Y2TlAg [Fm-3m] | PET-OMAD-S (machine-learned potential) | ΔH<sub>f</sub>: -0.42 eV atom⁻¹
bcc tungsten, biaxial ε<sub>∥</sub> = -2%, (111) plane | DFT (PBE) | D(E) averaged from about 0.2 eV below to about 0.2 eV above E<sub>F</sub>: 0.459 states/eV per atom | ⟨v<sub>F</sub>⟩: 8.411 10⁵ m/s | polarization-averaged intraband plasma energy: 8.017 eV | basal-plane Drude plasma energy ħω_p: 8.028 eV | c-axis Drude plasma frequency: 7.995 eV | direction-averaged resistivity scaling figure of merit (ρ<sub>0λ</sub>): 7.598 10⁻¹⁶ Ω m²; vs experimental value: W (Im-3m): product of resistivity and mean free path 10.1 10⁻¹⁶ Ω m² (film, by Fuchs' model, Fuchs-Sondheimer fit of resistivity against thickness); unstrained W (Im-3m): plasma energy 7 eV (infrared surface-wave interferometry), plasma energy 6.4 eV
cubic calcium magnesium tungstate [Fm-3m] | TASK (remark: doubtful) | hole conductivity effective mass (directional harmonic mean): 1.094 m_e
trigonal K<sub>2</sub>PdC<sub>2</sub> [P-3m1] | DFT (PBEsol) | a-axis length: 5.092 angstrom | lattice parameter c: 5.225 angstrom | density: 2.953 g/cc | average distance from each atom to its closest neighbor: 2.098 angstrom; vs experimental value: a = 5.109 Å (295 K, synchrotron powder diffraction)